Calculated properties

* (001)-oriented monoclinic LuTaO$_4$ surface (P2/c), 5.2 Å slab: PBE surface energy 1.18 J/m²
* Sb$_3$GaSe$_4$Te$_2$, substitutional Br on the Se site (site 3 of 4) in a sheet, site fraction 1/8: r²SCAN (remark: doubtful) work function 4.42 eV
* Cu$_2$Al$_3$, slab cut parallel to the (0001) plane, approx. thickness 10 Å, Ta instead of the outermost Al: PBEsol net moment 0.21 μB per atom
* β-InSe (P63/mmc): LDA theoretical widest gap near the Fermi level 0.278 eV, theoretical gap between filled and empty levels 0.278 eV [lab value: band gap 1.34 eV (single crystal, 17 K, optical absorption edge)]
* (001)-oriented orthorhombic SrCaGe surface (Pnma), 13.8 Å slab: PBE mean distance to the nearest neighbour 3.088 Å, distance between the film's outermost nuclei 12.35 Å, shortest distance between two atoms 3.001 Å
* (010)-oriented orthorhombic Al$_2$GaP$_2$As surface (Imm2), 5.9 Å slab: PBE ionization potential 5.28 eV
* orthorhombic K$_2$LiP (Cmcm): PBE volume 28.8 Å³ per atom
* monoclinic SnGe$_3$Si$_2$N$_8$ (Pm): PBE lattice constant a 7.949 Å, lattice constant b 3.102 Å, lattice constant c 8.061 Å
* V2NbTa2C5 (Immm), (001) surface, 15.3 Å film: revPBE work function 3.63 eV
* trigonal Hf$_2$ZrC$_3$ (P-3m1), substitutional Cl on the C site (next to 3 Hf and 3 Zr), site fraction 1/12: r²SCAN substitution energy 0.58 eV
* rhombohedral Hf$_2$CO (R-3m): PBEsol energy of formation -1.83 eV per atom
* Hg4SeS3 (P-43m), I substituting for S, 1 in 12: LAK theoretical gap between filled and empty levels 0.000 eV
* rhombohedral CoCu$_5$ (R-3m), neutral missing Co atom, 24-atom simulation cell: PBEsol density of states within about 0.4 eV of the Fermi level 0.719 states/eV per atom, spin polarisation near the Fermi level -51.56 %, net spin moment of the cell 4.737 μB, largest spin moment on one atom 1.464 μB
* orthorhombic MgZn (Amm2): SCAN density of states within about 0.4 eV of the Fermi level 0.283 states/eV per atom
* InGa2PAs2 (Imm2), (100) surface, 8.1 Å film: HSE06@PBE theoretical smallest direct gap 1.933 eV
* (110)-oriented tetragonal TaRu$_2$Al surface (P4/mmm), 4.4 Å slab: PBE density of states within about 0.2 eV of the Fermi level 0.927 states/eV per atom
* (100)-oriented orthorhombic HfTiO$_4$ surface (Pmma), 5.8 Å slab: WC ionization potential 6.60 eV
* rhombohedral Cd$_2$SSe (R3m), +0.5% biaxial strain in the (0001) plane ({111} of the parent cubic lattice): PBEsol lattice constant a 4.233 Å, lattice constant c 20.58 Å
* orthorhombic Zr$_4$CN$_3$ (Cmmm): r²SCAN density of states within about 0.4 eV of the Fermi level 0.281 states/eV per atom
* cubic CsInF$_3$ (Fm-3m): PET-MAD-S 1.6 (machine-learned potential) energy of formation -2.76 eV per atom
* triclinic Na$_2$CO$_3$ (P-1), neutral missing O atom (site 1 of 2), 36-atom simulation cell: PBE mean outward shift of the defect site's first shell of neighbours -0.230 Å, largest shift of a host atom 0.426 Å
* Ge3Si3N8 (R3), neutral N vacancy (next to 3 Si), 28-atom cell, from the pure elements: PBE+D3(BJ) (remark: doubtful: it includes the strain energy of another functional's geometry) defect formation energy 5.45 eV
* ScAl3N4 (Cm), (010) surface, 4.8 Å film: PBEsol theoretical band gap 1.96 eV
* CdHgS2 (Pca21), (100) surface, 7.2 Å film: HSE06@PBE electron affinity 4.29 eV